{"formula": "Ta2Co", "sg": "I4/mcm", "xc": "rVV10", "atomic volume [Å³ per atom]": 15.9, "measured": "volume = 15.49 Å³/atom (diffraction)"}